Simulation summary

Zn2Zr5Hf3 (space group Amm2, orthorhombic) by PET-OMat-S (machine-learned potential) => volume 21.3 Å³/atom
Y3C2 (space group R-3m) by PET-OMAD-S (machine-learned potential) => volume 20.9 Å³/atom
PtReSe2Te2 (space group P-3m1, trigonal) by r2SCAN+rVV10 => volume 23.3 Å³/atom
VNb2Ta2C5 (space group R3m, rhombohedral), (0001) in-plane biaxial strain of +1.5% by r2SCAN => volume 11.0 Å³/atom
Al5PSb4 (space group I-4, tetragonal), at a pressure of 3 GPa by PBEsol => volume 26.0 Å³/atom
SbAl2B2As5 (space group R3m) by PBEsol => volume 20.2 Å³/atom
GaZnRuIr (space group F-43m, cubic), (110) in-plane biaxial strain of +2% by PBEsol => volume 13.7 Å³/atom
boron carbide (B13C2) by BEEF-vdW => volume 7.5 Å³/atom
Ir2Sc4Li (space group R-3m, rhombohedral) by PET-OMat-S (machine-learned potential) => volume 19.3 Å³/atom
GaAg2NaCl6 (space group R3, rhombohedral) by PBEsol => volume 22.3 Å³/atom
CaGe2O5 (space group P-1, triclinic), at a pressure of 3 GPa by HSE06 => volume 11.2 Å³/atom; vs measured: CaGe2O5 (P-1) at ambient pressure: volume 11.35 Å³/atom (diffraction)
L11 AgSbTe2 by WC => volume 27.1 Å³/atom; vs measured: AgSbTe2 (P4/mmm): volume 27.91 Å³/atom (293 K, diffraction)